[GFN1-xTB (tight binding)] rock-salt PbSe: atomic volume = 26.0 Å3/atom; vs experimental value: volume 28.71 Å³/atom (diffraction)
[r²SCAN+rVV10] Hf3TiCN3 (P4mm, no. 99), (110)-oriented surface, 11.3 Å thick film: WF = 2.53 eV
[SevenNet-l3i5 (machine-learned potential)] AlBN2 (P-4m2), Pb substituting for Al, 1 in 8: energy of substitution = 7.74 eV
[DFT (PBEsol)] hexagonal close-packed Lu, (11-20)-oriented surface, 10.4 Å thick film: electronic density of states near the Fermi level (within about 0.2 eV) = 1.714 states/eV per atom
[optB88-vdW] zirconium tin sulfide ZrSnS4 (Imma, no. 74), (110)-oriented surface, 7.7 Å thick film: valence band maximum below the vacuum level = 6.39 eV
[r²SCAN+rVV10] α-quartz SiO2 (P3_121, no. 152), (0001)-oriented surface, 11.0 Å thick film: valence band maximum below the vacuum level = 8.73 eV; vs experimental value: SiO2 (amorphous): ionisation energy 9.4 eV
[rev-vdW-DF2] Fe2SSe (P4mm, no. 99), two-dimensional (2D) nanosheet, 2-layer-thick film (remark: doubtful): WF = 4.57 eV
[r2SCAN meta-GGA] HfGa (P-6m2), (11-20) surface, 10.9 Å film: WF = 3.21 eV
[DFT-LDA] Pb5S3Te2 (R-3m, no. 166), (11-20)-oriented surface, 4.3 Å thick film: E_vac − E_CBM = 3.42 eV
[DFT (PBEsol)] Co2GeSi (P2_1, no. 4), (001)-oriented surface, 13.5 Å thick film: avg. NN distance rNN = 2.291 Å, height difference between the highest and lowest nuclei in the film = 12.76 Å, shortest interatomic distance d_min = 2.200 Å
[rev-vdW-DF2] Mo2SSeTe2 (P3m1, no. 156), neutral S-on-Mo antisite defect (next to 3 S and 3 Te), 24-atom supercell: mean outward NN displacement Δr around the defect = 0.100 Å, largest displacement of a host atom = 0.128 Å
[DFT-LDA] titanium oxide TiO2 (Pnma, no. 62), (001)-oriented surface, 18.1 Å thick film: E_vac − E_CBM = 4.49 eV; vs experimental value: TiO2 (rutile, P42/mnm): electron affinity 4 eV
[DFT-LDA] HfZr5Au2Ag (Fmm2), (100) surface, 9.2 Å film: WF = 3.38 eV
[r2SCAN meta-GGA] palladium cobalt silicide PdCo2Si6 (P-3m1, no. 164), (10-10)-oriented surface, 6.5 Å thick film: WF = 5.04 eV
[HSE06@PBE] Cs4CdAsP (R3m, no. 160), (11-20)-oriented surface, 6.2 Å thick film: calculated smallest direct gap = 0.928 eV
[DFT (PBEsol)] L12 MnNi3, (111)-oriented surface, 4.1 Å thick film (remark: doubtful: it includes the strain energy of another functional's geometry): surface energy = 2.75 J m-2
[DFT (PBE)] Mn2ZnTe3 (P-3m1): electronic density of states near the Fermi level (within about 0.4 eV) = 0.515 states/eV per atom, electron spin polarization in an energy window around EF = -4.83 %, maximum local spin moment = 3.980 Bohr magnetons
[DFT (PBEsol)] TiNbAl6 (Cmmm): density ρ = 4.020 g/cc, avg. NN distance rNN = 2.694 Å, lattice parameter a = 5.401 Å, unit-cell edge length b = 8.574 Å, c-axis length = 5.399 Å, average distance d_avg from Nb to the 12 nearest atoms = 2.815 Å
[PET-OMat-S+D3(BJ) (machine-learned potential)] Sb6STe8 (C2/m, no. 12), two-dimensional (2D) nanosheet, 1-layer slab: cleavage energy = 0.38 J m-2
[r2SCAN meta-GGA] TiPtSe3Te (Cm, no. 8), two-dimensional (2D) nanosheet, 4-layer-thick film (remark: doubtful): WF = 4.62 eV
[DFT (PBE)] Ga2AlAs2Sb (Cm, no. 8), neutral As-on-Al antisite defect (site 1 of 2), 36-atom supercell: calculated gap between the highest occupied and lowest unoccupied levels = 0.000 eV
[r²SCAN+rVV10] CsCl-type TiRu, (110)-oriented surface, 8.6 Å thick film: calculated band gap = 0.00 eV; vs experimental value: bulk TiRu (B2, Pm-3m): band gap 0 eV (a metal, no gap)
[r²SCAN+rVV10] indium gallium telluride In3GaTe4 (Pm, no. 6), two-dimensional (2D) nanosheet, 3-layer-thick film: calculated smallest direct gap = 0.973 eV
[r²SCAN+rVV10] bulk Janus 3R-MoSSe: calculated band gap = 0.75 eV; vs experimental value: MoSSe (P3m1): optical gap 1.78 eV (film, 1 layer, 0 K, photoluminescence of the neutral exciton)
[DFT (PBEsol)] Rh (Fm-3m), (111) surface, 6.6 Å film: electronic density of states near the Fermi level (within about 0.2 eV) = 1.680 states/eV per atom
[DFT (PBE)] indium gallium aluminum phosphide In2GaAl2P5 (Cm, no. 8), neutral In-on-Al antisite defect (site 1 of 2), 30-site supercell, all Δμ = 0 relative to the elemental phases: E_f = 0.82 eV
[DFT (PBEsol)] magnesium indium aluminum oxide MgInAlO4 (R3m, no. 160), (11-20)-oriented surface, 6.6 Å thick film: surface energy = 1.28 J m-2
[PBE+D3(BJ)] tantalum tungsten molybdenum selenide TaWMo2Se8 (Pmm2, no. 25), neutral Mo monovacancy (site 1 of 2), 24-atom supercell: mean outward NN displacement Δr around the defect = 0.021 Å, largest displacement of a host atom = 0.087 Å
[PBE+D3(BJ)] W4S3Se5 (P3m1), Ta substituting for W (site 4 of 4), 1 in 12: lattice parameter a = 3.242 Å, c-axis length = 24.93 Å, mean dopant–neighbour distance over the 6 closest atoms = 2.555 Å, ΔV/V (per-atom volumes) = 0.412 %
[PBE+D3(BJ)] 1T-PtSSe, two-dimensional (2D) nanosheet, 4-layer-thick film: avg. NN distance rNN = 2.448 Å, distance between the outermost atomic planes = 16.86 Å, mean interlayer d-spacing = 4.776 Å
[HSE06 hybrid DFT] CdZnSeTe (R3m, no. 160): calculated smallest direct gap = 1.699 eV
[PW91] Al6PAs5 (P3m1, no. 156), neutral Al monovacancy (site 6 of 6), 48-atom supercell: maximum local spin moment = 0.519 Bohr magnetons